| Compound | Space group | Case | expt. | Functional | Remark | Result |
|---|---|---|---|---|---|---|
| calcite-type InBO3 | - | -2% uniaxial strain along [1-100] | - | LDA | - | hole mass (harmonic mean over directions) 1.378 m_e; energy relative to the unstrained cell 2.991 meV/atom; uniaxial stress, positive in tension -4.580 GPa |
| AlF2Br | C2/m | - | - | rev-vdW-DF2 | - | volume 21.0 Å³/atom |
| PbO2 | Pnma, orthorhombic | - | - | HSE | doubtful | theoretical smallest direct gap 0.617 eV |
| LiLuCl4 | I41/a | - | - | mBEEF | - | volume 22.5 Å³/atom |
| LaZrC2 | R-3m, rhombohedral | - | - | r²SCAN | - | density of states within about 0.2 eV of the Fermi level 0.613 states/eV per atom; mean Fermi velocity 4.390 10⁵ m/s |
| Sr3CoZnO6 | R-3c, rhombohedral | spins alternating (0001) planes | Sr3CoZnO6 (R-3c): volume = 13.04 Å³/atom (295 K, diffraction) | GGA-PBEsol | - | volume 12.7 Å³/atom |
| Y2Mo2O7 pyrochlore | - | -0.8% uniaxial strain along [001] | - | GGA-PBEsol | - | theoretical band gap 0.00 eV |
| TlNa2AgO2 | I4/mmm, tetragonal | - | - | GGA-PBEsol | - | elastic constant C33 79.73 GPa; elastic constant C44 11.67 GPa; Poisson's ratio (Hill average) 0.329; longitudinal speed of sound in a polycrystal 3.329 km/s; transverse speed of sound in a polycrystal 1.681 km/s; elastic Debye temperature 219.7 K |
| Au2AgZn | P4/mmm, tetragonal | - | - | HSE | - | theoretical band gap 0.00 eV |
| ordered Sr0.5Ba0.5O2 | C2/m, monoclinic | - | - | AM05 | - | theoretical smallest direct gap 2.400 eV |
| Cu2Sn2Te3 | P2_1/c, monoclinic | - | - | r²SCAN | - | theoretical band gap 0.00 eV |
| K2Na2CuPdS4 | Cm | - | - | BEEF-vdW | doubtful: it includes the strain energy of another functional's geometry | formation energy -0.83 eV/atom |
| ordered WAl0.5In0.5S4 | Cm, monoclinic | - | - | r²SCAN | - | volume 20.1 Å³/atom |
| La3Y2LuO9 | P3m1 | -2.25% biaxial strain in the (10-10) plane, other dimensions held | - | GGA-PBEsol | - | energy relative to the unstrained cell 14.54 meV/atom; mean in-plane stress, positive in tension -7.155 GPa |
| ScGaInBN4 | Pm, monoclinic | - | - | AK13 | - | electron effective mass 0.27 m_e |
| UNBr | P4/nmm, tetragonal | - | - | HSE06+D3(BJ) | - | largest spin moment on one atom 1.587 μB |